Simulation summary

Within GGA-PBEsol, orthorhombic F$_2$HK$_3$ (space group Immm) is found to have a static ε$_r$ of 6.7. Y2O2Te (space group P-3m1) was studied in PBEsol on HSE06 bands with spin–orbit coupling, where its mean mobility of electrons over crystal directions at 300 K equals 88.23 cm2/V·s, its μ$_n$ (⊥ c, T = 300 K) equals 87.95 cm2/V·s, its electron mobility parallel to c at 300 K equals 88.79 cm2/V·s, its direction-averaged hole drift mobility at 300 K equals 93.63 cm2/V·s, its basal-plane hole mobility at 300 K equals 129.6 cm2/V·s and its hole drift mobility μ$_p$ (∥ c, T = 300 K) equals 21.67 cm2/V·s. Within HSE, Sn4SeTe3 (space group R-3m) (on the lattice of Pb4SeTe3) is found to have a theoretical E$_g$ (direct) of 0.374 eV. cubic AgAu$_4$Sr (space group F$\bar{4}$3m) was studied in rMGGAC (remark: doubtful), where its density of states within about 0.2 eV of the Fermi energy equals 0.433 states/eV per atom. monoclinic ordered In$_{0.25}$Ga$_{0.25}$Al$_{0.5}$P$_{0.5}$Sb$_{0.5}$ (space group P2) (+2.4% equibiaxial strain in (001), other strain components zero) was studied in r²SCAN (remark: without LO-TO splitting), where its highest optical phonon frequency at Γ equals 352 cm-1. rhombohedral ClH$_3$O (space group R3m) was studied in HSE06+D3 (remark: doubtful: two programs disagree under rVV10), where its c-axis length equals 8.656 Å. cubic BN (space group F$\bar{4}$3m) (strained +2.25% in shear between [110] and [001]) was studied in HSE, where its theoretical E$_g$ (direct) equals 10.23 eV, its strain energy equals 4.421 meV/atom and its stress in shear equals 10.82 GPa. In experiments on BN (hexagonal layered, P63/mmc), the smallest direct gap is 6.36 eV (film, 300 K, photocurrent excitation spectroscopy). Within r²SCAN, hexagonal GeTa (space group P$\bar{6}$m2) is found to have an enthalpy of formation of -0.12 eV atom⁻¹. Within r²SCAN, ZrVAs2 (space group P63mc) (on the lattice of ZrTiAs2) is found to have a net magnetic moment μ of 0.54 μB per atom. Within r2SCAN+rVV10+SOC, In4AlAs3Sb2 (space group R3m) (remark: doubtful: it includes the strain energy of another functional's geometry) is found to have an enthalpy of formation of -0.27 eV atom⁻¹. rhombohedral ordered BaGa$_{0.5}$Al$_{0.5}$ (space group R3m) was studied in GGA-PBEsol (remark: doubtful), where its bulk resistivity at room temperature equals 79.3 μΩ-cm. Within GGA-PBEsol, TlMnF6 (space group R-3) (on the lattice of TlCoF6) is found to have a net magnetic moment μ of 0.27 μB per atom. Within HSE, PbCd3Se3Te (space group Pmm2) (+3% biaxial strain in the (010) plane) is found to have a theoretical bandgap of 1.64 eV. Within SevenNet-l3i5 (machine-learned potential), YTaSbO (space group P4/nmm) is found to have a cell volume per atom of 19.9 Å3/atom. Within r²SCAN, Zr4InB2Se (space group P-6m2) is found to have an enthalpy of formation of -0.89 eV atom⁻¹. diamond (C) (strained +1.5% in shear between [110] and [001]) was studied in HSE, where its theoretical bandgap equals 5.32 eV. Experimentally, C (diamond, Fd-3m) has a band gap of 5.47 eV (undoped).